At the rigid-ion Morse (force field) level, Zr3GeO8 (space group P-43m) (remark: without LO-TO splitting) shows a highest optical phonon frequency at Γ of 901 1/cm. At the PET-OMAD-S (machine-learned potential) level, TiIrAgCu (space group F-43m, #216) (remark: without LO-TO splitting) shows a highest optical phonon frequency at Γ of 242 1/cm. At the SevenNet-0 (machine-learned potential) level, WRhNi4 (space group F-43m) (remark: without LO-TO splitting) shows a highest optical phonon frequency at Γ of 435 1/cm. According to GGA-PBEsol, CaGaAlSe2S2 (space group P21, #4) ((010) in-plane biaxial strain of -0.8%) (remark: without LO-TO splitting) has a highest optical phonon frequency at Γ of 444 1/cm. According to r²SCAN, Ba4PbO5 (space group I4) (+2% biaxial strain in the (001) plane) (remark: without LO-TO splitting) has a highest optical phonon frequency at Γ of 399 1/cm. According to r2SCAN+D3(BJ), K2ScInO4 (space group P2/m, #10) (remark: without LO-TO splitting) has a highest optical phonon frequency at Γ of 530 1/cm. According to GGA-PBEsol, LaScGe2 (space group Amm2, #38) (remark: without LO-TO splitting) has a highest optical phonon frequency at Γ of 208 1/cm. At the rVV10 level, SnSiC3 (space group R-3m, #166) (cell parameters taken from GeSiC3) (remark: without LO-TO splitting) shows a highest optical phonon frequency at Γ of 1270 1/cm. According to BEEF-vdW, NaPbSb (space group F-43m, #216) (remark: without LO-TO splitting) has a highest optical phonon frequency at Γ of 157 1/cm. At the r²SCAN level, InSb (remark: without LO-TO splitting) shows a highest optical phonon frequency at Γ of 174 1/cm. Experimentally, InSb (F-43m) has a highest zone-centre phonon of 180 cm⁻¹ (zinc blende, Raman spectroscopy). At the LDA level, ScAlO3 (space group P21/m, #11) (remark: without LO-TO splitting) shows a highest optical phonon frequency at Γ of 817 1/cm. At the r²SCAN level, YAgS2 (space group C2, #5) (remark: without LO-TO splitting) shows a highest optical phonon frequency at Γ of 288 1/cm. At the GGA-PBEsol level, Hf4PtAg (space group P4/mmm, #123) (remark: without LO-TO splitting) shows a highest optical phonon frequency at Γ of 173 1/cm. According to PET-OMAD-S+D3(BJ) (machine-learned potential), ZnO (uniaxially strained by +0.5% along [1-100]) (remark: without LO-TO splitting) has a highest optical phonon frequency at Γ of 537 1/cm. Experiment gives unstrained ZnO (P63mc) a highest zone-centre phonon of 551.7 cm⁻¹ (single crystal, 10 K, inelastic neutron scattering). At the HSE06 level, K3Ta2BiO9 (space group P-3m1) (remark: without LO-TO splitting) shows a highest optical phonon frequency at Γ of 898 1/cm. At the GGA-PBEsol level, Sc2Cu3Ga (space group R-3m, #166) (remark: without LO-TO splitting) shows a highest optical phonon frequency at Γ of 286 1/cm. At the PET-OMat-S (machine-learned potential) level, ordered NbAs0.25P0.75 (space group C2, #5) ((001) in-plane biaxial strain of +1.5%) (remark: without LO-TO splitting) shows a highest optical phonon frequency at Γ of 368 1/cm. According to PET-MAD-S 1.6 (machine-learned potential), Sr2La4Pd3Pt3 (space group I4/mmm, #139) (remark: without LO-TO splitting) has a highest optical phonon frequency at Γ of 137 1/cm. At the PET-OMAD-S (machine-learned potential) level, Ir3Si2 (space group P-3m1) (remark: without LO-TO splitting) shows a highest optical phonon frequency at Γ of 384 1/cm. At the r²SCAN level, Ga2AlPAs2 (space group I-4m2, #119) ((001) in-plane biaxial strain of +1.6%) (remark: without LO-TO splitting) shows a highest optical phonon frequency at Γ of 386 1/cm. According to r2SCAN+D3(BJ), W2MoS4Se2 (space group P-6m2, #187) (remark: without LO-TO splitting) has a highest optical phonon frequency at Γ of 436 1/cm. At the PET-OMAD-S (machine-learned potential) level, Ba2AgAu4As3 (space group P-4m2, #115) (remark: without LO-TO splitting) shows a highest optical phonon frequency at Γ of 192 1/cm. At the GGA-PBEsol level, Ca4N2ClI (space group P-6m2) (-2% uniaxial strain along [11-20]) (remark: without LO-TO splitting) shows a highest optical phonon frequency at Γ of 494 1/cm. At the PET-MAD-S 1.6 (machine-learned potential) level, ordered Ba0.5Sr0.5Zn (space group P4/mmm, #123) (remark: without LO-TO splitting) shows a highest optical phonon frequency at Γ of 136 1/cm. At the r²SCAN level, SrPbCu2As2 (space group P-3m1, #164) (remark: without LO-TO splitting) shows a highest optical phonon frequency at Γ of 199 1/cm. At the GGA-PBEsol level, TaRh (space group P4/nmm, #129) (remark: without LO-TO splitting) shows a highest optical phonon frequency at Γ of 200 1/cm. At the GGA-PBEsol level, Zn2CdSe2Te (space group Cmc21, #36) (remark: without LO-TO splitting) shows a highest optical phonon frequency at Γ of 215 1/cm. According to PET-OMAD-S (machine-learned potential), B1 InSe (remark: without LO-TO splitting) has a highest optical phonon frequency at Γ of 100 1/cm. In experiments on InSe (gamma (layered), R3m), the highest zone-centre phonon is 227 cm⁻¹ (Raman). At the PET-OMAD-S (machine-learned potential) level, Ga3B2P3Sb2 (space group R3m) (remark: without LO-TO splitting) shows a highest optical phonon frequency at Γ of 689 1/cm. According to HSE06, Y3PtNi2 (space group P4/mmm) (remark: without LO-TO splitting) has a highest optical phonon frequency at Γ of 179 1/cm. At the GGA-PBEsol level, Si3Se4 (space group C2/m, #12) (remark: without LO-TO splitting) shows a highest optical phonon frequency at Γ of 392 1/cm. According to GGA-PBEsol, ZrNi3B (space group Pm-3m, #221) (remark: without LO-TO splitting) has a highest optical phonon frequency at Γ of 643 1/cm.